monoclinic CaPb$_{2}$ in C2/m / r²SCAN+rVV10 / atomic volume: 29.3 Å^3/atom
Al2GeSe in I-42d, (110) surface / band alignment in G0W0 (on r²SCAN's bands) / ionisation potential of the most stable crystal face from one-shot GW: 6.00 eV / G0W0 electron affinity of the most stable surface: 3.90 eV
CdI2-type MgI$_{2}$ / HSE06 / theoretical E$_{gap}$: 4.46 eV
monoclinic FeVTe$_{2}$ in P2$_{1}$/c / r²SCAN+rVV10 / sliding energy barrier: 4.45 meV Å⁻² / interlayer slip barrier (harder-to-shear interface if there are two): 4.45 meV Å⁻²
rhombohedral Na$_{2}$ReBr$_{6}$ in R$\bar{3}$ / r²SCAN+rVV10 / atomic volume: 28.4 Å^3/atom
orthorhombic CsBF$_{4}$ in Pnma / r²SCAN+rVV10 / atomic volume: 16.9 Å^3/atom [experiment: volume 18.14 Å³/atom (diffraction)]
monoclinic NbO$_{2}$ in P2$_{1}$/c / r²SCAN / bulk modulus K: 229 GPa [experiment: NbO2 (tetragonal, I41/a): bulk modulus 235.8 GPa (298 K, adiabatic, Hill average from single-crystal constants, ultrasonic pulse)]
Sr3WO6 in P21/c, (11-3) surface / r²SCAN / VBM depth below vacuum: 5.24 eV
(001) tetragonal LaY$_{7}$V$_{8}$O$_{32}$ surface in I$\bar{4}$ / r²SCAN / specific surface energy: 0.79 J m-2
trigonal ScTe$_{2}$ in P$\bar{3}$m1 / r²SCAN+rVV10 / shear modulus: 6 GPa / Young's modulus (Y): 16 GPa
Mg4PdAl3Cr4S16 in P2/m, (111) surface / r²SCAN / specific surface energy: 0.81 J m-2
(120) tetragonal Zn$_{5}$TeSe$_{4}$ surface in I$\bar{4}$ / r²SCAN / specific surface energy: 0.39 J m-2
GaV3O8 in P21/m / HSE06 / atomic volume: 11.3 Å^3/atom
orthorhombic Ag$_{3}$PS$_{4}$ in Pmn2$_{1}$ / HSE06 / theoretical minimum direct band gap: 2.21 eV / theoretical electronic band gap E$_{g}$ with SOC included: 2.20 eV / ρ$_{calc}$: 4.56 g/cc / energy above the lowest-energy combination of other phases: -30 meV atom⁻¹ [experiment: band gap 2.43 eV (powder, diffuse reflectance), optical gap 2.43 eV (at room temperature, by diffuse reflectance)]
rhombohedral NaNdO$_{2}$ in R$\bar{3}$m / r²SCAN / atomic volume: 15.3 Å^3/atom
tetragonal Ni$_{4}$Cu$_{3}$Al in I4/mmm / r²SCAN / ρ$_{calc}$: 8.50 g/cc / energy above the lowest-energy combination of other phases: 59 meV atom⁻¹ / atomization energy per atom: 4.39 eV/atom / N(E$_{F}$): 0.53 per eV per atom
rhombohedral Zn$_{4}$Se$_{3}$S in R3m / HSE06 / theoretical minimum direct band gap: 2.40 eV / ρ$_{calc}$: 4.93 g/cc / energy above the lowest-energy combination of other phases: 10 meV atom⁻¹
rhombohedral InGaSeS in R3m / r²SCAN+rVV10 / shear modulus: 19 GPa / Young's modulus (Y): 48 GPa
monoclinic VSCl in C2/m / r²SCAN+D4 / ρ$_{calc}$: 3.24 g/cc / energy above the lowest-energy combination of other phases: -1 meV atom⁻¹
cubic TmCuAgIn in F$\bar{4}$3m / r²SCAN / ρ$_{calc}$: 10.00 g/cc / energy above the lowest-energy combination of other phases: 48 meV atom⁻¹ / N(E$_{F}$): 0.33 per eV per atom
tetragonal Zn$_{2}$HfO$_{4}$ in P4$_{1}$22 / the study of doping limits (r²SCAN, against HSE06's band edges) / p-type doping limit above the VBM: 1.85 eV / E$_{CBM}$ − E$_{pin}$ for n-type doping: 0.71 eV / doping limit (lesser of n-type and p-type): 0.71 eV
tetragonal W$_{8}$Cr in I4/mmm / r²SCAN / bulk modulus K: 313 GPa
GdPt4In in F-43m, (210) surface / r²SCAN / specific surface energy: 1.42 J m-2
tetragonal CaCo$_{2}$B$_{2}$ in I4/mmm, elements: metals / r²SCAN / minimum anti-site pair energy: 3.96 eV
inverse spinel NiFe$_{2}$O$_{4}$ in Imma / r²SCAN+U+rVV10 / atomic volume: 10.3 Å^3/atom
hexagonal Sc$_{2}$NS in P6$_{3}$/mmc / r²SCAN / bulk modulus K: 149 GPa
Ni7Cu3 in C2/m / GGA-PBEsol / formation energy per atom: 0.04 eV/atom
orthorhombic Mg$_{5}$ZnN$_{4}$ in Pmmn / HSE06 / theoretical E$_{gap}$: 2.06 eV
bismutocolumbite (BiNbO$_{4}$) / r²SCAN / atomic volume: 14.0 Å^3/atom [experiment: volume 13.83 Å³/atom (diffraction)]
Dy3Sb2Se in Immm / r²SCAN+rVV10 / atomic volume: 27.2 Å^3/atom
Mo3Se4 in R-3 / r²SCAN / ρ$_{calc}$: 6.46 g/cc / energy above the lowest-energy combination of other phases: 38 meV atom⁻¹ / atomization energy per atom: 4.46 eV/atom / N(E$_{F}$): 0.51 per eV per atom [experiment: density 6.81 g/cm³ (rhombohedral Chevrel phase)]
(10$\bar{1}$0) hexagonal Sn$_{5}$W$_{8}$O$_{22}$ surface in P6$_{3}$/m / r²SCAN / VBM depth below vacuum: 5.69 eV